First-principles data

[PET-OMAD-S (machine-learned potential)] ScGeSbTe4 [I-4m2], -1.5% biaxial strain in the (001) plane: mean atomic volume = 28.6 A^3/atom
[DFT-PBEsol] Sn2ZrTiO6 [P4mm], at 2 GPa: mean atomic volume = 13.2 A^3/atom
[DFT-PBEsol] SnSi3 [P-4m2]: mean atomic volume = 23.2 A^3/atom
[MACE-MPA-0 (machine-learned potential)] TaHf2V2N5 [R3m], at 4 GPa: mean atomic volume = 10.2 A^3/atom
[DFT-PBEsol] HfTa2MoC4 [Pmm2]: mean atomic volume = 11.0 A^3/atom
[PBE+D3(BJ)] LiIn [P4/mmm]: mean atomic volume = 18.4 A^3/atom [experiment: LiIn (Fd-3m): volume 19.53 Å³/atom (diffraction)]
[DFT-PBE] TiNbVN3 [Imm2]: mean atomic volume = 9.8 A^3/atom
[DFT-PBE] PdPt3Ge2Si2 [Pm], +2.4% biaxial strain in the (001) plane: mean atomic volume = 16.5 A^3/atom